Calculated properties

mBJ gives BaCu2TiS4 (I222) (at 3 GPa) a calculated min. direct gap of 0.579 eV.
DFT-PBEsol gives an isolated sheet of diarsenic triselenide (As2Se3) (in-plane εxx = εyy = -1.2%) (remark: without LO-TO splitting) a highest-frequency Γ mode without LO–TO splitting of 259 1/cm.
DFT-PBEsol predicts that ordered Mg0.2Hg0.8Se0.2Te0.8 (Imm2, no. 44) has a K0 of 42 GPa.
MACE-MPA-0 (machine-learned potential) gives Mg7S5SeTe (R3m, no. 160) a volume of 19 Å^3/atom.
DFT-HSE06 gives SrTi2HfO6 (P-6m2, no. 187) a net magnetization of 0.2 μ_B/atom.
SOGGA predicts that Ru6BSi2 (P-62m, no. 189) has a calculated bandgap of 0.0 eV.
SCAN gives Ba3In2O6 (I4/mmm, no. 139) (biaxially strained by -1.6% in the (001) plane) a calculated min. direct gap of 2.072 eV.
DFT-HSE06 predicts that CaCdPH (P63mc, no. 186) (biaxially strained by -2% in the (0001) plane) has a calculated min. direct gap of 2.709 eV, a hole effective mass mh* harmonically averaged over directions of 0.508 m_e, a strain-induced change in total energy of 5.996 meV atom⁻¹ and an average in-plane stress (σxx + σyy)/2 (tensile > 0) of -2.477 GPa.
DFT-r2SCAN predicts that Mg3Pb5S8 (R3m, no. 160) has a hole effective mass mh* harmonically averaged over directions of 1.392 m_e.
DFT-r2SCAN gives TaMo (C2/m) a θD from elastic constants of 340.3 K.
PBEsol+DMFT gives ZrMnO4 (P21/c) a maximum dynamically screened moment of a d shell in the paramagnetic state of 2.973 μ_B and a max. instantaneous d moment of 3.172 μ_B.
DFT-PBEsol predicts that manganese monotelluride (MnTe) (P63/mmc, no. 194) (biaxially strained by -2% in the (0001) plane) (remark: doubtful) has a lattice parameter c of 6.342 Å and a lattice strain Δd/d0 of the (0001) planes of 1.664 %. Measurements on unstrained MnTe (P63/mmc) find a = 4.148, c = 6.712 Å (300 K, XRD).